Computed values

At the HSE06 level, the (010) surface of In3SbS6 (space group P21/m) (5.8 Å film) shows a valence band maximum below the vacuum level of 6.15 eV.
According to PBEsol, La3UAs4 (space group Pm-3m) has an E_form of -1.24 eV/atom.
According to PBEsol, substitutional aluminum on the molybdenum site (Al_Mo) in gamma-MoC (1 out of 18) has a ΔE_sub of 2.88 eV.
According to HSE06+D3(BJ), neutral antisite bismuth on the titanium sublattice (Bi_Ti) in ordered Hf0.75Ti0.25Bi (space group Pmmn, No. 59) (32-atom supercell) has an electronic density of states near the Fermi level (within about 0.4 eV) of 0.493 states/eV per atom.
At the HSE06 level, substitutional gallium on the nickel site (Ga_Ni) in PdNiGe (space group P4/nmm, No. 129) (1 out of 8) shows an electronic density of states near the Fermi level (within about 0.4 eV) of 0.313 states/eV per atom.
According to r2SCAN+rVV10, B3P2N (space group Cmcm, No. 63) has a density of 2.219 g/cm^3, a ⟨d_NN⟩ of 1.590 Å, a lattice parameter along the a axis of 8.932 Å, a cell parameter along the b axis of 5.149 Å, a c-axis lattice parameter of 7.054 Å and a mean nearest-neighbour (NN) distance of nitrogen for a coordination number of 3 of 1.456 Å.
According to r2SCAN, substitutional lithium on the zinc site (Li_Zn) in KZnSb (space group P-6m2, No. 187) (1 out of 8) has a lattice parameter along the a axis of 4.513 Å, a c-axis lattice parameter of 5.388 Å, an average of the 3 shortest interatomic distances from the doping site of 2.612 Å and a relative change in volume per atom of 0.493 %.
At the r2SCAN level, Zn substituting for Ni in δ-Al3Ni2 (space group P-3m1) (1 in 12) shows a lattice parameter along the a axis of 4.020 Å, a c-axis lattice parameter of 4.884 Å, an average of the 11 shortest interatomic distances from the doping site of 2.599 Å and a relative change in volume per atom of 1.358 %.
According to PET-OMat-S (machine-learned potential), YMnPdSi2 (space group I-4m2, No. 119) has a polycrystalline shear modulus in the Voigt-Reuss-Hill approximation of 57.15 GPa, an E_VRH of 138.6 GPa, a c11 of 147.4 GPa, a c12 of 46.15 GPa, a c13 of 46.06 GPa and a c33 of 152.0 GPa.
At the HSE06 level, ordered ScHf1.5Zr0.5Al3 (space group Imm2, No. 44) shows an electronic density of states near the Fermi level (within about 0.4 eV) of 0.581 states/eV per atom.
At the PBEsol level, neutral antisite phosphorus on the nickel sublattice (P_Ni) in Cs2NiP2S6 (space group P2_1/c, No. 14) (44-atom supercell) (remark: doubtful) shows a calculated largest energy gap near the Fermi level of 0.400 eV.
At the mBJ level, ZnSnSb2 (space group I-42d) shows a calculated largest energy gap near the Fermi level of 0.423 eV and a calculated electronic gap between occupied and empty levels of 0.423 eV. In the lab, it shows a band gap of 0.4 eV.
According to r2SCAN, a (100) slab of BaPtNiAl5 (space group Imm2, No. 44) (t_film = 10.3 Å) has a WF of 3.79 eV.
At the HSE06 level, a (100) slab of IrSiTe (space group P2_1/c, No. 14) (t_film = 5.8 Å) shows a calculated direct band gap of 0.731 eV.
At the MACE-MPA-0 (machine-learned potential) level, a (010) slab of LaCrOSe2 (space group C2/m, No. 12) (t_film = 5.8 Å) shows a surface energy per unit area of 0.79 J m-2.
At the PBEsol level, a (100) slab of Ta3Pd (space group Cmmm, No. 65) (t_film = 6.9 Å) shows an electronic density of states near the Fermi level (within about 0.2 eV) of 1.223 states/eV per atom.
At the LDA level, the (100) surface of InAl2P2Sb (space group I-4m2) (6.2 Å film) shows a calculated energy gap of 0.00 eV.
At the r2SCAN level, substitutional lead on the germanium site (Pb_Ge) in TiRh4Zn2Ge (space group P4/mmm, No. 123) (1 out of 4) shows a ΔE_sub of 1.74 eV.
According to HSE06, the neutral oxygen interstitial (O_i) in Hf3SiC (space group Cmcm, No. 63) (30-atom supercell) has an electronic density of states near the Fermi level (within about 0.4 eV) of 0.378 states/eV per atom.
According to PBEsol, substitutional arsenic on the phosphorus site (As_P) in LaPd5P (space group P4/mmm, No. 123) (1 out of 4) has a ΔE_sub of 0.45 eV.
According to r2SCAN, substitutional iron on the molybdenum site (Fe_Mo) (site 2 of 2) in Zn3Mo2O9 (space group P2_1/m, No. 11) (1 out of 4) has a total magnetic moment per cell of 2 μ_B and a largest atomic spin magnetic moment of 1.352 μ_B.
At the HSE06 level, PbBi2TeSe3 (space group P2/m) shows a calculated energy gap of 0.85 eV.
At the PBEsol level, substitutional fluorine on the oxygen site (F_O) (3-fold site) in SrCu2O3 (space group Cmmm, No. 65) (1 out of 18) shows an electronic density of states near the Fermi level (within about 0.4 eV) of 0.315 states/eV per atom.
According to PBEsol, Ga3NAsSb (space group Imm2) has a lowest Γ-point phonon frequency excluding acoustic modes (imaginary reported as negative) of 43.90 cm^-1.